Calculated properties

PET-MAD-S 1.6 (machine-learned potential) gives Zr₃GeO₈ (No. 123) (at 4.5 GPa) a volume of 10.3 Å³ per atom. Experimentally, Zr3GeO8 (I-42m) at ambient pressure has a volume of 10.91 Å³/atom (diffraction). DFT (PBE) gives MgZn₅O₆ (No. 146) an energy of formation of -1.65 eV per atom. DFT (PBE) gives Ti₃CN₂ (No. 164) ([0001]–[11-20] shear strain: +1.5%) a mean distance to the nearest neighbour of 2.117 Å, a shortest distance from C to its first shell of neighbours of 2.123 Å and a longest distance from C to its first shell of neighbours of 2.142 Å. PBE+D3(BJ) predicts that MoSTe (P-3m1) (+3% biaxial strain in the (0001) plane) has a lattice constant a of 3.418 Å, a lattice constant c of 12.75 Å, a density of 6.579 g/cm³, a mean distance to the nearest neighbour of 2.535 Å, a shortest distance from S to its first shell of neighbours of 2.443 Å and a longest distance from S to its first shell of neighbours of 2.443 Å. revTPSS predicts that V₂WMoTe₈ (No. 156) (under biaxial strain of +0.5% in the (0001) plane) has a net moment of 0.15 μB per atom. DFT (PBE) predicts that NaCl-type SnTe (remark: doubtful: it includes the strain energy of another functional's geometry) has an energy relative to the Cmcm structure of -39.98 meV/atom. DFT (PBE) gives NaLuO₂ (No. 166) a calculated smallest direct gap of 3.567 eV. PET-MAD-S 1.6 (machine-learned potential) gives VCrH (No. 8) (under biaxial strain of +1.5% in the (001) plane) an energy relative to the unstrained cell of 2.947 meV/atom and a mean in-plane stress, positive in tension of 3.592 GPa. r2SCAN+rVV10 predicts that Ta₂Zr₂C₃Si (No. 160) (remark: doubtful: it includes the strain energy of another functional's geometry) has an energy of formation of -0.75 eV per atom. GW (G0W0@PBEsol) gives TlSe-type TlInS2 (I4/mcm) (+4.5% shear strain between [001] and [100]) a calculated smallest direct gap of 1.644 eV. In the lab, unstrained TlInS2 (monoclinic layered, C2/c) shows a smallest direct gap of 2.28 eV (300 K, optical measurements). DFT (PBE) gives CuZr (Pm-3m) (-1.6% uniaxial strain along [110]) a density of states within about 0.2 eV of the Fermi level of 1.396 states/eV per atom, a mean Fermi velocity of 2.916 10⁵ m/s, an energy relative to the unstrained cell of 3.193 meV/atom and a uniaxial stress, positive in tension of -1.041 GPa. DFT (PBE) predicts that Pt3Pb2TeS (R3m) (-0.5% uniaxial strain along [0001]) (remark: doubtful) has a density of states within about 0.2 eV of the Fermi level of 0.270 states/eV per atom.